{"compound": "rhombohedral KYS2 (potassium yttrium sulfide)", "space_group": "R-3m, No. 166", "system": "(11-20)-oriented surface, film thickness 6.1 Å", "method": "DFT (r2SCAN)", "electron affinity χ [eV]": 2.29}
{"compound": "PbCdSSe", "space_group": "R3m", "system": "(11-20) surface, 4.1 Å film", "method": "vdW-DF-cx", "electron affinity χ [eV]": 3.17}
{"compound": "Te5Se3", "space_group": "I4/mmm", "method": "DFT (PBEsol)", "remark": "doubtful: the cell and its end members may not have kept one structure", "mixing energy relative to Te and Se in the Cmmm structure [meV atom⁻¹]": 6.896}
{"compound": "orthorhombic CGeSi2", "space_group": "Pmm2, No. 25", "system": "P incorporated on the Si sublattice (next to 4 Ge), 6.25% P doping", "method": "revTPSS", "density of states within about 0.4 eV of the Fermi energy [states/eV per atom]": 0.164}
{"compound": "NbMo3Se5Te3", "space_group": "P3m1", "method": "DFT (r2SCAN)", "density of states within about 0.4 eV of the Fermi energy [states/eV per atom]": 0.236, "maximum local spin moment [μ_B]": 0.000}
{"compound": "monoclinic ordered Ga0.2Al0.8P", "space_group": "Cm, No. 8", "method": "DFT (LDA)", "calculated widest DOS gap near the Fermi level EF [eV]": 1.444, "calculated E_LUMO − E_HOMO [eV]": 1.444}
{"compound": "trigonal Nb3S4Se4Ta", "space_group": "P3m1, No. 156", "method": "r²SCAN+D3(BJ)", "formation enthalpy [eV/atom]": -1.11}
{"compound": "orthorhombic intermetallic TaPt3", "space_group": "Pmmn, No. 59", "method": "EAM (force field)", "average volume per atom [Å^3/atom]": 16.1, "experimental value": "volume 15.39 Å³/atom (diffraction)"}
{"compound": "rock salt ClCs", "space_group": "Fm-3m, No. 225", "system": "S incorporated on the Cl sublattice, substituted fraction x = 1/16", "method": "DFT (PBEsol)", "energy of substitution [eV]": 3.52}
{"compound": "BiSbSe2Te", "system": "two-dimensional structure", "method": "r²SCAN+D3(BJ)-ATM", "ionization potential [eV]": 5.85}
{"compound": "GaAs (gallium arsenide)", "system": "(110)-oriented surface, film thickness 4.1 Å", "method": "PBEsol+D3(BJ)+SOC", "calculated lowest direct band-gap energy E_dir [eV]": 1.709, "experimental value": "bulk GaAs (cubic, F-43m): band gap 1.4 eV (298 K)"}
{"compound": "ThMn2Ge2", "space_group": "I4/mmm", "system": "(100) surface, 8.0 Å film", "method": "DFT (r2SCAN)", "remark": "doubtful: the result may owe much to the strain of another method's geometry", "magnetization M [Bohr magnetons per atom]": 1.10}
{"compound": "tetragonal GeN4Sn2", "space_group": "I-42d, No. 122", "method": "DFT (PBEsol)", "remark": "doubtful", "hole effective mass (harmonic mean over directions) [m_0]": 1.511}
{"compound": "hexagonal ordered GaTe0.5Se0.5", "space_group": "P6_3mc, No. 186", "system": "neutral Ga antisite on the Te site, 32-site supercell, all Δμ = 0 relative to the elemental phases", "method": "PET-OMat-S+D3(BJ) (machine-learned potential)", "formation enthalpy [eV]": 2.16}
{"compound": "hexagonal ordered In0.5Ga0.5Te", "space_group": "P-6m2, No. 187", "system": "Pb incorporated on the Ga sublattice, substituted fraction x = 1/8", "method": "DFT (LDA)", "remark": "doubtful: the moment doesn't fit the electron count, so bands are partly filled on this k-mesh", "total spin magnetic moment of the cell [μ_B]": 0.552, "maximum local spin moment [μ_B]": 0.117}
{"compound": "trigonal NaAg2Cu3Cl6 (sodium silver copper chloride)", "space_group": "P31m, No. 157", "method": "PET-OMat-S (machine-learned potential)", "formation enthalpy [eV/atom]": -0.75}
{"compound": "trigonal HfZr2S6 (hafnium zirconium sulfide)", "space_group": "P-3m1, No. 164", "system": "(10-10)-oriented surface, film thickness 8.1 Å", "method": "PET-MAD-S 1.6 (machine-learned potential)", "surface formation energy [J m⁻²]": 0.20}
{"compound": "monoclinic O2Zr", "space_group": "P2_1/c, No. 14", "system": "(001)-oriented surface, film thickness 10.4 Å", "method": "DFT (PBEsol)", "mean distance to the closest neighbouring atom [Å]": 2.009, "slab thickness d between the centres of the outermost atoms [Å]": 9.937, "shortest interatomic distance [Å]": 1.956}
{"compound": "monoclinic ordered Zr0.5Ti0.5O2", "space_group": "P2/c, No. 13", "system": "(001)-oriented surface, film thickness 5.1 Å", "method": "SevenNet-0 (machine-learned potential)", "surface formation energy [J m⁻²]": 0.90}
{"compound": "NbSSe", "space_group": "P-6m2", "system": "I substituting for Se, 1 in 8", "method": "rev-vdW-DF2", "remark": "doubtful: it includes the strain energy of another functional's geometry", "energy of substitution [eV]": -0.23}
{"compound": "K3Au3Sb2", "space_group": "R-3m", "system": "Cd substituting for Au, 1 in 12", "method": "B3LYP", "calculated widest DOS gap near the Fermi level EF [eV]": 1.084, "calculated E_LUMO − E_HOMO [eV]": 0.386, "total spin magnetic moment of the cell [μ_B]": 1, "maximum local spin moment [μ_B]": 0.039}
{"compound": "tetragonal CNTi2", "space_group": "P4/mmm, No. 123", "system": "Si incorporated on the C sublattice, substituted fraction x = 1/8", "method": "vdW-DF2", "density of states within about 0.4 eV of the Fermi energy [states/eV per atom]": 0.344}
{"compound": "θ-Al2Cu", "space_group": "I4/mcm", "system": "(101) surface, 7.5 Å film", "method": "DFT (PBEsol)", "density of states within about 0.2 eV of the Fermi energy [states/eV per atom]": 0.365}
{"compound": "rhombohedral intermetallic LaY", "space_group": "R3m, No. 160", "system": "(11-20)-oriented surface, film thickness 7.4 Å", "method": "DFT (PBE)", "density of states within about 0.2 eV of the Fermi energy [states/eV per atom]": 1.670}
{"compound": "rhombohedral BiSbSeTe2", "space_group": "R3m, No. 160", "method": "r²SCAN+D3(BJ)", "average volume per atom [Å^3/atom]": 31.8}
{"compound": "LiSbSe2", "space_group": "P4/nmm", "system": "sheet, 1 layer", "method": "hybrid DFT (HSE06)", "remark": "doubtful: the step to a band edge, which was taken from another method's bands, may not hold here", "ionization potential [eV]": 4.63}
{"compound": "orthorhombic HfNiSi2 (hafnium nickel silicide)", "space_group": "Pmn2_1, No. 31", "system": "Al incorporated on the Ni sublattice, 25% Al doping", "method": "DFT (PBE)", "density of states within about 0.4 eV of the Fermi energy [states/eV per atom]": 0.429}
{"compound": "orthorhombic N2SiZn", "system": "(100)-oriented surface, film thickness 7.9 Å", "method": "HSE06@PBE", "electron affinity χ [eV]": 3.11}
{"compound": "hexagonal Pd2BiSb (palladium bismuth antimonide)", "space_group": "P-6m2, No. 187", "system": "(11-20)-oriented surface, film thickness 10.5 Å", "method": "DFT (PBE)", "work function Φ [eV]": 4.43}
{"compound": "cubic NdS (neodymium sulfide)", "space_group": "Fm-3m, No. 225", "system": "neutral vacancy on the Nd sublattice, supercell of 32 atoms", "method": "DFT (PBEsol)", "density of states within about 0.4 eV of the Fermi energy [states/eV per atom]": 2.990, "spin polarisation in the vicinity of the Fermi level [%]": 91.12, "total spin magnetic moment of the cell [μ_B]": 53.56, "maximum local spin moment [μ_B]": 3.299}
{"compound": "monoclinic intermetallic NiFe", "space_group": "C2/m, No. 12", "system": "(100)-oriented surface, film thickness 4.1 Å", "method": "DFT (r2SCAN)", "remark": "doubtful: it includes the strain energy of another functional's geometry", "surface formation energy [J m⁻²]": 2.13}
{"compound": "trigonal Al3As4Ga3P2", "space_group": "P3m1, No. 156", "method": "PBE+D3(BJ)", "remark": "doubtful: it includes the strain energy of another functional's geometry", "formation enthalpy [eV/atom]": -0.39}